DFT results

According to HSE12s, Ca2CuAuGa in Cm has a mean atomic volume of 22.5 Å³/atom.
At the MACE-MPA-0 (machine-learned potential) level, the vanadium ruthenium tantalum oxide VRuTaO₆ in #102 shows a lowest optical phonon frequency at Γ (imaginary shown as negative) of 76.35 cm-1.
At the rSCAN level, the potassium barium sulfide K₂BaS₂ in #139 shows an electron effective mass m* of 0.58 m0.
At the PET-OMAD-S (machine-learned potential) level, the scandium palladium antimonide ScPd₆Sb in #123 shows a bulk modulus B of 160 GPa.
At the PET-OMat-S (machine-learned potential) level, PbSi₂CGe₂ in #156 (+3% biaxial strain in the (11-20) plane, other dimensions held) shows a lowest optical phonon frequency at Γ (imaginary shown as negative) of 56.07 cm-1.
At the r²SCAN level, the tin germanide Sn₃Ge₂ in #44 (at 0.5 GPa) shows a unit-cell edge length a of 4.383 angstrom, a unit cell dimension b of 4.383 angstrom, a c-axis length of 31.06 angstrom, a D_calc of 5.581 g cm⁻³, an average nearest-neighbor distance of 2.652 angstrom and a distance from tin to the closest atom in its first coordination shell of 2.658 angstrom.
At the MS-B86bl level, YAuSTe in #166 (remark: doubtful: it includes the strain energy of another functional's geometry) shows an E_form of -1.15 eV per atom.
At the r²SCAN level, the La-Al-Zn-Cd compound La₆Al₃ZnCd₂ in #65 shows a mean atomic volume of 28.4 Å³/atom.
According to TM, the Ni-Cu-In compound NiCuIn₄ in #123 (at 3 GPa) has a N(E) within ~0.2 eV of EF of 0.335 states/eV per atom.
According to PET-OMat-S (machine-learned potential), the cerium copper germanide CeCuGe in #194 (+0.8% biaxial strain in the (0001) plane) has a mean atomic volume of 20.7 Å³/atom. Experimentally, unstrained CeCuGe (P63/mmc) has a volume of 20.97 Å³/atom (diffraction).
According to SevenNet-l3i5+D3(BJ) (machine-learned potential), NaLiCdTiO₄ in #82 has a bulk modulus B of 69 GPa.
According to GGA-PBEsol, the V-In compound V₂In in #139 (+1.5% uniaxial strain along [001]) (remark: doubtful) has a Drude plasma energy ħω_p along the c axis of 2.033 eV.
According to HSE, platinum monosulfide in #84 (-4.5% uniaxial strain along [110], other dimensions held) has a computed lowest direct bandgap of 1.347 eV. In the lab, unstrained PtS (tetragonal, B17, P42/mmc) shows an optical gap of 0.8 eV (polycrystal).
According to r²SCAN, CaAuZn2Si in I4mm (-1.2% uniaxial strain along [100]) has a c-axis length of 11.02 angstrom, a D_calc of 7.096 g cm⁻³, an average nearest-neighbor distance of 2.599 angstrom, a distance from calcium to the closest atom in its first coordination shell of 3.146 angstrom, a largest Ca–ligand distance in the first coordination shell of 3.560 angstrom and a mean transverse normal strain of 0.264 %.
According to HSE, KHClI in Pm (at 2 GPa) has a mean atomic volume of 28.5 Å³/atom.
According to MACE-MPA-0 (machine-learned potential), ZrCo2Sb2 in I4/mmm (remark: doubtful: it relaxed to a cell whose proportions differ from the given one's by over 8%; without LO-TO splitting) has a highest optical phonon frequency at Γ of 242 cm-1.
At the HSE level, copper gallium selenide in #156 shows a N(E) within ~0.2 eV of EF of 0.057 states/eV per atom.
At the rev-vdW-DF2 level, AlSbSiS in #156 shows a computed band gap of 0.72 eV.
At the PET-MAD-S 1.6 (machine-learned potential) level, chalcopyrite zinc germanium nitride shows a G_VRH of 102.0 GPa, an isotropic Young's modulus in the Voigt–Reuss–Hill (VRH) scheme of 257.3 GPa, a second-order elastic constant C11 of 259.7 GPa, a second-order elastic constant C12 of 134.8 GPa, a second-order elastic constant C13 of 142.7 GPa and a second-order elastic constant C33 of 254.7 GPa.
According to N12-SX, the barium strontium oxide BaSr₃O₄ in #221 (at 8 GPa) has a computed lowest direct bandgap of 3.772 eV.
At the HSE level, Cu₂SiSe₃ in #44 (remark: doubtful) shows a computed band gap of 0.62 eV.
According to N12, the Y-Ta-Ni compound YTa₂Ni₂ in #139 has a mean atomic volume of 17.5 Å³/atom.
At the vdW-DF level, K2NiF4-type Ba₂ZrO₄ (+2% uniaxial strain along [100], other dimensions held) shows an E_strained − E_unstrained of 4.128 meV/atom and a uniaxial stress σ (positive in tension) of 3.571 GPa.
At the r²SCAN+SOC level, the lutetium vanadium sulfide LuVS₄ in #15 (remark: doubtful: it includes the strain energy of another functional's geometry) shows an E_form of -1.33 eV per atom.
According to GGA-PBEsol, the Cr-Fe-Al compound Cr₃FeAl₄ in #123 (remark: not the ground state) has a N(E) within ~0.2 eV of EF of 0.803 states/eV per atom, a spin polarisation in the vicinity of the Fermi level of -32.80 %, a G_VRH of 92.36 GPa, an isotropic Young's modulus in the Voigt–Reuss–Hill (VRH) scheme of 227.5 GPa, a second-order elastic constant C11 of 211.8 GPa and a second-order elastic constant C12 of 100.5 GPa.
At the r²SCAN level, Ga2AsBi in I-42d shows a lowest optical phonon frequency at Γ (imaginary shown as negative) of 49.91 cm-1, a directionally averaged lattice thermal conductivity κL at room temperature of 10.45 W/(m·K), a κL perpendicular to c at room temperature of 10.64 W/(m·K), a κL along the c axis at room temperature of 10.07 W/(m·K) and a mean phonon thermal conductivity κph at room temperature, excluding phonon-isotope scattering of 10.51 W/(m·K).
At the rev-vdW-DF2 level, TaTe₂H in #160 shows an electron effective mass m* of 0.42 m0.
According to GGA-PBEsol, the W-Ta-Mo compound W₂TaMo₃ in #35 has a longitudinal sound velocity vl (polycrystalline) of 5.523 km/s, a transverse elastic wave velocity in the polycrystal of 2.920 km/s and a ΘD (elastic) of 387.4 K.
At the GGA-PBEsol level, the W-Ru-Al compound W₂RuAl₃ in #194 shows a computed band gap of 0.00 eV.
At the GGA-PBEsol level, the Zr-Rh-Pd-Cu compound ZrRhPdCu in #47 shows an intrinsic resistivity at 300 K of 14.0 μΩ·cm.
According to SevenNet-l3i5 (machine-learned potential), lutetium oxyorthosilicate in #15 has a mean atomic volume of 11.3 Å³/atom. In experiments on Lu2SiO5 (P21/c), the volume is 12.04 Å³/atom (diffraction).
At the GGA-PBEsol level, Cu2GeS2Se in Imm2 shows an E_form of -0.33 eV per atom.